Computed values

[r2SCAN] Hf1 N2 Ti2 [Immm, No. 71], at 5 GPa: volume = 12 Å³/atom
[vdW-DF3-opt1] Ga1 Mg1 Zn1 [P6_3/mmc, No. 194]: volume = 17 Å³/atom
[SCAN+rVV10] La1 Mo1 N3 [Ama2, No. 40]: volume = 16 Å³/atom
[MS0] Rh2CoAl3 [P4/mmm]: volume = 13 Å³/atom
[r2SCAN] C2 Hf1 W2 [C2/m, No. 12]: volume = 12 Å³/atom
[MACE-MPA-0 (machine-learned potential)] Ag1 Au6 Li1 [Cmmm, No. 65]: volume = 18 Å³/atom
[PBEsol] Ca2ZnO3 [P-3m1]: volume = 12 Å³/atom
[LAK] Hf1 Ir2 Mg1 [Fm-3m, No. 225]: volume = 16 Å³/atom
[PBEsol] CuNb2O6 [P-1] (remark: not the ground state): volume = 12 Å³/atom; vs experimental value: CuNb2O6 (Pbcn): volume 11.26 Å³/atom (diffraction)
[r2SCAN] Cu1 Mg1 Pd1 Y1 [F-43m, No. 216]: volume = 19 Å³/atom
[LDA] Ca1 Cu2 Mg2 [I4/mmm, No. 139]: volume = 19 Å³/atom
[PET-OMAD-S (machine-learned potential)] Ag1 Cd2 Ga1 Se4 [I-42m, No. 121]: volume = 26 Å³/atom